Simulation summary

| Crystal | Case | observed | Functional | Atomic volume [Å³/atom] |
|---|---|---|---|---|
| wurtzite GaN | biaxially strained by +1% in the (0001) plane | unstrained GaN (P63mc): volume 11.52 Å³/atom (diffraction) | GFN1-xTB (tight binding) | 13.2 |
| Chevrel-phase Mo$_{6}$PbS$_{8}$ | - | volume 18.63 Å³/atom (diffraction) | GFN1-xTB (tight binding) | 19.8 |